A sheet of δ-GaSe in P63mc (3 layers) was studied in HSE, where its IP equals 5.74 eV. As measured, GaSe (phase not stated) has an ionisation energy of 5.4 eV. A two-dimensional structure of O3PdSe in #11 (1 monolayer) was studied in rev-vdW-DF2, where its IP equals 5.38 eV. a (100)-oriented ordered Al0.5Ga0.5N surface in #29 (slab thickness = 11.0 Å) was studied in GGA-PBE, where its IP equals 5.64 eV. Within GGA-PBE, a (110)-oriented zircon-type O4SiZr surface (slab thickness = 9.4 Å) is found to have an IP of 7.79 eV. Within AM05, a (101)-oriented surface of rutile (O2Ti) (slab thickness = 5.0 Å) is found to have an IP of 6.78 eV. As measured, O2Ti (P42/mnm) has an ionisation energy of 8.2 eV ((110) face). The (100) surface of Li2PbGeS4 in I-42m (16.2 Å film) was studied in HSE06@PBE, where its IP equals 6.78 eV. A (0001)-cut slab of N4Si3 (~7 Å thick, outermost N replaced by As) was studied in PBE+D3(BJ), where its IP equals 5.33 eV. a (100)-oriented AlO2Rb surface in #33 (slab thickness = 8.5 Å) was studied in GGA-PBE, where its IP equals 3.10 eV. Within HSEsol, a (110)-oriented zinc-blende Si0.5Ge0.5 surface (6.0-Å-thick slab passivated with hydrogen) is found to have an IP of 5.19 eV. a (11-20)-oriented AlAs3GaIn surface in #156 (slab thickness = 10.3 Å) was studied in r²SCAN+rVV10, where its IP equals 5.30 eV. A sheet of CdBr2 was studied in GGA-PBEsol, where its IP equals 7.35 eV. Within PBE+D3(BJ), a (001) film of LiBr (about 14 Å thick, with Ag for the outermost Li) is found to have an IP of 4.85 eV.